Computed values

According to HSE06@PBE, Ga2TeSe (R3m) (-0.75% biaxial strain in the (0001) plane) has a computed smallest direct gap of 0.970 eV. As measured, GaTe0.5Se0.5 (alloy, monoclinic, C2/m) has a band gap of 1.8 eV (nanostructure, photoluminescence).
At the TPSS level, CdO2Sn (P4mm) shows a computed smallest direct gap of 1.193 eV.
At the DFT (LDA) level, a freestanding sheet of ordered AlTe0.5Se0.5 shows a computed smallest direct gap of 1.837 eV.
At the DFT-r2SCAN level, ordered Mg0.5Zn0.5O (R-3m) shows a computed smallest direct gap of 3.701 eV. As measured, Mg0.5Zn0.5O (alloy, P63mc) has a band gap of 4.5 eV (film).
According to HSE06@PBE, cubic lead hafnate (at 16 GPa) has a computed smallest direct gap of 3.506 eV. Experiment gives PbHfO3 (perovskite, Pbam) at ambient pressure a band gap of 3.4 eV (optical measurement).
According to HSEsol, AlLi3SrTe4 (P-43m) (biaxially strained by -2% in the (001) plane) has a computed smallest direct gap of 2.149 eV.
At the PBE0@PBE level, beta-silicon nitride (-3% [1-100] uniaxial strain, lateral dimensions fixed) shows a computed smallest direct gap of 6.634 eV. In experiments on unstrained Si3N4 (c (cubic), Fd-3m), the band gap is 4.8 eV.
At the HSE06@PBE level, NbPO5 (P4/nmm) (+4.5% shear strain between [001] and [100]) shows a computed smallest direct gap of 5.632 eV.
At the DFT (LDA) level, rhombohedral Al4C3 (R-3m) shows a computed smallest direct gap of 2.012 eV.
At the HSE06@PBE level, a freestanding sheet of SSeW (biaxially strained in plane by +0.8%) shows a computed smallest direct gap of 2.069 eV.
According to DFT-r2SCAN, TiO2 (titanium dioxide) (P3_121) (+1% uniaxial strain parallel to [11-20]) has a computed smallest direct gap of 3.979 eV. In the lab, unstrained TiO2 (anatase, I41/amd) shows a smallest direct gap of 3.5 eV.
At the DFT-PBE level, ordered PbTe0.5S0.5 (R-3m) (biaxially strained by +3% in the (0001) plane) shows a computed smallest direct gap of 0.674 eV.
At the DFT-PBE level, ordered YIn0.5Ga0.5O3 (P-6m2) (at 16 GPa) shows a computed smallest direct gap of 3.021 eV.
At the TASK level, Hf2O6PbSn (Amm2) shows a computed smallest direct gap of 3.739 eV.
At the GW (G0W0 from PBEsol) level, ZrSiO4 (zirconium silicate) (F-43m) shows a computed smallest direct gap of 7.174 eV.
According to DFT-PBEsol, ordered Sc0.5In0.25Ga0.25N (P2/m) has a computed smallest direct gap of 1.792 eV.
At the PBE+D3(BJ) level, 2H-tin disulfide (P-3m1) (biaxially strained by -1.6% in the (0001) plane) shows a computed smallest direct gap of 1.876 eV. When unstrained SnS2 (CdI2 type (C6), P-3m1) is measured, the smallest direct gap is 2.88 eV (direct transition, optical absorption).
At the PBEsol0 level, Sc4InN5 (C2/m) shows a computed smallest direct gap of 3.007 eV.
At the HSE06@PBE level, K2TaNbO6 (P4mm) (+2% biaxial strain in the (001) plane) shows a computed smallest direct gap of 3.938 eV.
At the rSCAN level, ordered Sn0.25Ge0.25Si0.5O2 (Imm2) (+1% uniaxial strain parallel to [010]) shows a computed smallest direct gap of 3.400 eV.
At the HSE06@PBE level, HfS2Se6Sn3 (P3m1) shows a computed smallest direct gap of 1.560 eV.
At the PBE+D3(BJ) level, ordered Si0.5Ge0.5F4 (C2/m) shows a computed smallest direct gap of 4.470 eV.
According to DFT (LDA), ordered GeS0.25Se0.5Te0.25 (Pm) (+3.38% [100]/[010] shear strain) has a computed smallest direct gap of 0.587 eV.
At the DFT-PBE level, Cd2Zn2S3Se (P3m1) shows a computed smallest direct gap of 1.084 eV.